Calculated properties

Task: estimate the PET-OMat-S (machine-learned potential) result for trigonal W3Mo5N8 [P-3m1] (uniaxially strained by -2% along [1-100]).
Answer: volume per atom 10 Å³/atom

Q: What does PBEsol give for hexagonal TaV4WC6 [P-6] ((0001) biaxial strain, ε = +0.8%)?
A: The electronic DOS in a window of about ±0.4 eV centered on the Fermi energy is 0.851 states/eV per atom, the energy difference ΔE with respect to the unstrained lattice is 2.201 meV atom⁻¹ and the mean in-plane stress σ∥ (positive = tensile) is 4.849 GPa.

Task: estimate the PET-OMat-S (machine-learned potential) result for rock-salt TaC [Fm-3m] (-1% biaxial strain in the (001) plane) (remark: without LO-TO splitting).
Answer: top zone-centre optical mode 552 cm⁻¹

Q: What does r²SCAN give for bcc Ti (at 20 GPa)?
A: The electronic DOS in a window of about ±0.2 eV centered on the Fermi energy is 1.772 states/eV per atom and the average Fermi velocity is 3.583 10⁵ m/s.

Q: What does PET-MAD-S 1.6 (machine-learned potential) give for tetragonal SrAgSeH [P4/nmm]?
A: The bulk modulus K is 47 GPa.

Task: estimate the PBEsol result for tetragonal Ba3Ru2O7 [I4/mmm] (uniaxially strained by +2% along [001]).
Answer: lattice parameter c 21.75 Å and average nearest-neighbour interatomic distance 2.184 Å

Task: estimate the PBEsol result for monoclinic PdAg3Sn4 [P2/m].
Answer: electronic DOS in a window of about ±0.2 eV centered on the Fermi energy 0.350 states/eV per atom

Task: estimate the B3LYP result for Cd3HgS2Se2 [Pmm2].
Answer: computed band gap 1.5 eV

Task: estimate the PBE result for hexagonal SrPbP [P-6m2] (at 4 GPa).
Answer: volume per atom 27 Å³/atom

Task: estimate the PBE+D3 result for tetragonal Li2SrSnS4 [I-42m] (at 3 GPa).
Answer: computed minimum direct band gap 2.530 eV
When Li2SrSnS4 (I-42m) at ambient pressure is measured, the band gap is 3.1 eV (powder, optical absorption edge).

Q: What does PW91 give for monoclinic Au2BiAsO8 [C2] (uniaxially strained by +3% along [100])?
A: The computed band gap is 1.1 eV.

Q: What does r²SCAN give for hexagonal Hf2VNbN4 [P-6m2]?
A: The heat of formation is -1.5 eV per atom.

Task: estimate the LDA result for a two-dimensional (2D) nanosheet of TaSnS2Se2.
Answer: average nearest-neighbour interatomic distance 2.504 Å, z_max − z_min of the atomic positions 3.116 Å, unit cell dimension a 3.526 Å, b-axis lattice constant 6.526 Å and mean distance between the tantalum site and the 6 closest atoms 2.509 Å

Task: estimate the LDA result for AuAlF4 [Cmmm] (remark: doubtful).
Answer: reciprocal of the direction-averaged inverse hole effective mass 1.775 m_e

Task: estimate the PBE result for Mg3SeTe2 [P-6m2].
Answer: electron band mass 0.36 m_e

Q: What does PET-OMat-S (machine-learned potential) give for Fe2Pt3Pd3 [P-4m2]?
A: The heat of formation is -0.2 eV per atom.

Task: estimate the MACE-MPA-0+D3(BJ) (machine-learned potential) result for AlN [F-43m] (+1% biaxial strain in the (111) plane).
Answer: volume per atom 11 Å³/atom
In experiments on unstrained AlN (P63mc), the volume is 10.43 Å³/atom (diffraction).

Task: estimate the PBE result for rhombohedral Lu2Pt8GaSb [R3m].
Answer: computed band gap 0.0 eV

Task: estimate the r²SCAN result for W2TeO9 [Cmmm].
Answer: heat of formation -1.8 eV per atom

Q: What does PET-MAD-S 1.6 (machine-learned potential) give for GeMoSi [P-62m] (at 3 GPa)?
A: The volume per atom is 15 Å³/atom.

Q: What does PBEsol give for Al3P2As [I-4m2] (remark: doubtful)?
A: The electron band mass is 0.32 m_e.

Q: What does LDA give for rock-salt LiCl [Fm-3m] (+2% biaxial strain in the (001) plane, other dimensions held)?
A: The one-third of the trace of the high-frequency dielectric tensor is 3.047, the isotropically averaged refractive index n(λ → ∞) is 1.746 and the birefringence n∥ − n⊥ relative to the optic axis is -0.004.
As measured, unstrained LiCl (Fm-3m) has an electronic permittivity of 2.79 (square of refractive index). As measured, unstrained LiCl (NaCl type, Fm-3m) has a refractive index of 1.662 (at 589 nm, 291 K).

Q: What does r²SCAN give for RbHgCl3 [Pm-3m] (on the lattice of KHgCl3)?
A: The computed band gap is 0.0 eV.

Task: estimate the SevenNet-l3i5 (machine-learned potential) result for rock salt LaSb [Fm-3m].
Answer: volume per atom 35 Å³/atom
In experiments on it, the volume is 33.93 Å³/atom (diffraction).